According to r2SCAN, O32 Te1 Zr15 [P1, triclinic] has a volume of 11.9 Å³ per atom.

At the r²SCAN+rVV10 level, Li2 O6 Ta1 V1 [R3, rhombohedral] shows a volume of 9.8 Å³ per atom.

At the r2SCAN level, Bi5 Co6 Mn8 Si4 [Cmmm, orthorhombic] shows a volume of 16.8 Å³ per atom.

According to r2SCAN, La4FeCo3Si4 [P-42m] has a volume of 20.1 Å³ per atom.

As measured, Ba2BiSbO6 (C2/m) has a volume of 15.54 Å³/atom (diffraction). According to r2SCAN, monoclinic Ba₂BiSbO₆ has a volume of 15.8 Å³ per atom.

According to r²SCAN+rVV10, Cs2HfO3 [Cmce] has a volume of 23.9 Å³ per atom.

At the r2SCAN level, SrCoSi [P4/nmm] shows a volume of 22.9 Å³ per atom.

Experimentally, Pt3Sn (Pm-3m) has a volume of 16.00 Å³/atom (diffraction). According to r2SCAN, L12 Pt₃Sn [Pm3̄m, cubic] has a volume of 16.3 Å³ per atom.

According to r²SCAN+rVV10, Cr3 O12 Sc2 [P1̄, triclinic] has a volume of 14.9 Å³ per atom.

According to rev-vdW-DF2, Ge2 I2 Te1 [R3̄m, rhombohedral] has a volume of 32.2 Å³ per atom.

At the r²SCAN+U level, ordered V₂W₀.₅Mo₁.₅O₁₁ [Cc, monoclinic] shows a volume of 13.1 Å³ per atom.

Measurements on C2 Sr1 (I4/mmm) find a volume of 19.09 Å³/atom (diffraction). At the r2SCAN level, C2 Sr1 [Pa3̄, cubic] shows a volume of 19.6 Å³ per atom.

At the r2SCAN level, Mg5ZnO6 [C2/m] shows a volume of 9.3 Å³ per atom.

At the HSEsol level, NaLi3Mg2Ge2Se8 [P1] shows a volume of 24.7 Å³ per atom.

According to r2SCAN, Nb4 Rh17 Te4 [C222, orthorhombic] has a volume of 17.3 Å³ per atom.

According to r2SCAN, Pd2 Sr3 [P6₃/mmc, hexagonal] has a volume of 32.0 Å³ per atom.

At the HSE06+D3 level, Bi2SnBr2 [R-3m] shows a volume of 33.6 Å³ per atom.

Measurements on TiFe (Pm-3m) find a volume of 13.18 Å³/atom (diffraction). According to r2SCAN, B2 TiFe has a volume of 12.7 Å³ per atom.

At the PBEsol level, Cr2 H1 N2 Ti1 [P3̄m1, trigonal] shows a volume of 7.9 Å³ per atom.

At the r²SCAN+rVV10 level, MgInAsTe [R3m] shows a volume of 30.5 Å³ per atom.

At the HSE06 level, Ba1 Li1 P1 [P6̄m2, hexagonal] shows a volume of 25.1 Å³ per atom.

At the r²SCAN+rVV10 level, C1 La1 O1 [C2/m, monoclinic] shows a volume of 17.0 Å³ per atom.

At the r2SCAN level, Gd1 O4 Rb2 Sc1 [P2/c, monoclinic] shows a volume of 16.1 Å³ per atom.

At the HSE06 level, GaAlO3 [R-3] shows a volume of 9.0 Å³ per atom.